{"formula": "B4 magnesium monoxide", "xc": "LDA", "calculated energy gap [eV]": 3.23, "observed": "MgO (Fm-3m): band gap 7.8 eV"}
{"formula": "ZrMoS5", "sg": "I4mm", "case": "at 4 GPa", "xc": "GFN1-xTB (tight binding)", "calculated energy gap [eV]": 0.00}
{"formula": "tetragonal K2PbSnCl6", "sg": "P4/mmm, tetragonal", "xc": "PBE+SOC", "calculated energy gap [eV]": 0.59}
{"formula": "rhombohedral La2FeScO6", "sg": "R-3, rhombohedral", "xc": "LDA (VWN)", "calculated energy gap [eV]": 0.00}
{"formula": "W3MoSe5Te3", "sg": "P3m1", "xc": "HSE", "calculated energy gap [eV]": 0.93}
{"formula": "tetragonal KMgAs", "sg": "P4/nmm, tetragonal", "xc": "WC", "calculated energy gap [eV]": 1.21}
{"formula": "SnBi2Sb2Te7", "sg": "P3m1", "case": "+0.8% biaxial strain in the (0001) plane", "xc": "rev-vdW-DF2", "remark": "doubtful: the gap is so narrow that the bands may be crossed or inverted", "calculated energy gap [eV]": 0.12}
{"formula": "HfO2", "sg": "Pca21", "case": "+1.6% uniaxial strain along [010], other dimensions held", "xc": "HSE06@PBE", "calculated energy gap [eV]": 6.26, "observed": "unstrained HfO2 (phase not stated): band gap 5.8 eV"}
{"formula": "rhombohedral ordered Sn0.5Ge0.5", "sg": "R3m, rhombohedral", "case": "-1.6% (0001) biaxial strain", "xc": "PBE+D3", "calculated energy gap [eV]": 0.00}
{"formula": "rhombohedral CsLuCl4", "sg": "R-3m, rhombohedral", "xc": "HSE06@PBE", "calculated energy gap [eV]": 6.34}
{"formula": "Ti7V", "sg": "P-6m2", "case": "+2% biaxial strain in the (0001) plane", "xc": "GGA-PBE", "calculated energy gap [eV]": 0.00}
{"formula": "KNaTiO3", "sg": "C2/c", "case": "-1.5% uniaxial strain along [010]", "xc": "GGA-PBEsol", "calculated energy gap [eV]": 3.66}
{"formula": "W3Mo5", "sg": "Cmm2", "case": "+3.6% uniaxial strain along [100], other dimensions held", "xc": "r²SCAN", "calculated energy gap [eV]": 0.00}
{"formula": "orthorhombic HfGeTe4", "sg": "Cmc21, orthorhombic", "case": "+0.75% (010) biaxial strain", "xc": "HSE06@PBE", "calculated energy gap [eV]": 0.56, "observed": "unstrained HfGeTe4 (Cmc21): band gap 0.6 eV (UV-vis-NIR absorption)"}
{"formula": "BiSb3Se4Te2", "sg": "Pm", "case": "+1.6% biaxial strain in the (001) plane", "xc": "PBE+D3", "calculated energy gap [eV]": 0.28}
{"formula": "monoclinic Li2Ag3F6", "sg": "C2/m, monoclinic", "xc": "GGA-PBE", "calculated energy gap [eV]": 0.00}